We ran HSEsol on ordered Cd0.5Zn0.5S0.5Se0.5 (#156) and found that its calculated largest energy gap near the Fermi level is 1.678 eV and its calculated occupied-unoccupied gap is 1.678 eV. Measurements on Cd0.5Zn0.5S0.5Se0.5 (wurtzite, P63mc) find a band gap of 2.43 eV (film, 300 K, optical transmission).